formula & space group & system & measured & method & remark & calculated minimum direct band gap [eV] \\
\hline
monoclinic Br1 H1 S1 Tl2 & P2_1/m, No. 11 & - & - & HLE17 & - & 2.892 \\
rhombohedral Ca3SiO5 & R3m & +0.5% uniaxial strain along [0001] & - & HSE & - & 4.838 \\
orthorhombic Cs2 S2 Te1 & Cmc2_1, No. 36 & - & - & DFT-LDA & - & 1.089 \\
cubic P1 Rh1 Se1 & P2_13, No. 198 & at 10 GPa & - & OFR2 & - & 1.665 \\
monoclinic Al1 In1 N4 Sc2 & Pm, No. 6 & - & - & DSH & - & 3.564 \\
monoclinic Mg1 Pb1 S4 Sr2 & P2/m, No. 10 & - & - & rev-vdW-DF2 & - & 2.271 \\
orthorhombic Al1 As1 B2 P2 & Imm2, No. 44 & +1% biaxial strain in the (100) plane, other dimensions held & - & mTASK & - & 0.826 \\
double perovskite NaLa2TaO6 & - & - & - & DD-RSH-CAM & - & 7.288 \\
rhombohedral NBT (NaBiTi2O6) & R3, No. 146 & - & NaBiTi2O6 (alloy, R3c): band gap = 3.26 eV (diffuse reflectance) & HSE03+SOC & - & 3.804 \\
monoclinic Nb2 O8 Si1 Sr1 & C2/m, No. 12 & - & - & DFT-LDA & - & 4.323 \\
tetragonal Ba2 H4 Pt1 & I4/mmm, No. 139 & - & - & GGA-PBEsol & - & 1.828 \\
beta-TaNO & P2_1/c, No. 14 & - & smallest direct gap = 2.67 eV (powder, optical) & HSE & - & 3.375 \\
trigonal Au3 Rb1 Te2 & P-3m1, No. 164 & - & - & HSE & doubtful: two programs disagree under PBEsol & 2.793 \\
tetragonal As2 K1 Ta1 & I-42d, No. 122 & - & - & HSE & - & 1.170 \\
rhombohedral Na1 Sb1 Te2 & R3m, No. 160 & - & Na1 Sb1 Te2 (alloy, Fm-3m): band gap = 0.47 eV & HSE & - & 1.485 \\
trigonal Cs2 S3 Te1 Y2 & P3m1, No. 156 & - & - & TASK & - & 3.040 \\